Computed values

- anatase TiO2 (I41/amd), at 8 GPa: GGA-PBE average volume per atom 11.2 Å3/atom [experiment: TiO2 (I41/amd) at ambient pressure: volume 11.36 Å³/atom (diffraction)]
- boron nitride (P-6m2, #187), biaxially strained by +4.5% in the (0001) plane: LDA average volume per atom 9.2 Å3/atom [experiment: unstrained BN (F-43m): volume 5.91 Å³/atom (diffraction)]
- NbTi3N4 (P4/mmm, #123): SevenNet-l3i5 (machine-learned potential) average volume per atom 10.0 Å3/atom
- Mg3SiGe2N6 (P31c, #159): PET-OMat-S (machine-learned potential) average volume per atom 11.9 Å3/atom